| Crystal | Symmetry | Method | Vibrationally corrected equilibrium volume at room temperature (machine learning interatomic potential) [Å³/atom] | measured |
|---|---|---|---|---|
| Ga3Mo2Ti3H | P63/mcm, #193 | a learned potential, at 300 K with vibrations, on a structure that the potential relaxed and DFT didn't | 14.37 | - |
| Cd2Y | P6/mmm, #191 | a learned potential, at 300 K with vibrations, on a structure that the potential relaxed and DFT didn't | 24.11 | Cd2Y (P-3m1): volume = 24.09 Å³/atom (diffraction) |
| Ga3Ni2Li | Immm, #71 | a learned potential, at 300 K with vibrations, on a structure that the potential relaxed and DFT didn't | 12.63 | - |
| LiLuPd2 | Fm-3m | a learned potential, at 300 K with vibrations, on a structure that the potential relaxed and DFT didn't | 17.17 | - |
| Pd2TbSiP | I4mm, #107 | a learned potential, at 300 K with vibrations, on a structure that the potential relaxed and DFT didn't | 16.57 | - |
| MoZn9 | R3m | a learned potential, at 300 K with vibrations, on a structure that the potential relaxed and DFT didn't | 14.93 | - |
| NASICON-type rubidium zirconium phosphate | - | a learned potential, at 300 K with vibrations, on a structure that the potential relaxed and DFT didn't | 14.67 | - |
| TbLaO3 | P3m1, #156 | a learned potential, at 300 K with vibrations, on a structure that the potential relaxed and DFT didn't | 15.17 | - |
| Ni2Co7Gd3B6 | Cmmm, #65 | a learned potential, at 300 K with vibrations, on a structure that the potential relaxed and DFT didn't | 11.07 | - |
| Zn3CdPdPr | P-6m2, #187 | a learned potential, at 300 K with vibrations, on a structure that the potential relaxed and DFT didn't | 18.93 | - |
| Ca3NaN | P63/mmc, #194 | a learned potential, at 300 K with vibrations, on a structure that the potential relaxed and DFT didn't | 30.06 | - |
| PdLaGe | Imm2, #44 | a learned potential, at 300 K with vibrations, on a structure that the potential relaxed and DFT didn't | 21.57 | - |
| BeNi4B4 | P-4m2, #115 | a learned potential, at 300 K with vibrations, on a structure that the potential relaxed and DFT didn't | 8.16 | - |
| sodium tetrafluoroborate (NaBF4) | P6222, #180 | a learned potential, at 300 K with vibrations, on a structure that the potential relaxed and DFT didn't | 14.05 | NaBF4 (Cmcm): volume = 12.11 Å³/atom (diffraction) |
| CrSi2-type niobium digermanide | - | a learned potential, at 300 K with vibrations, on a structure that the potential relaxed and DFT didn't | 16.11 | - |
| KBaP | P-62m | a learned potential, at 300 K with vibrations, on a structure that the potential relaxed and DFT didn't | 32.62 | - |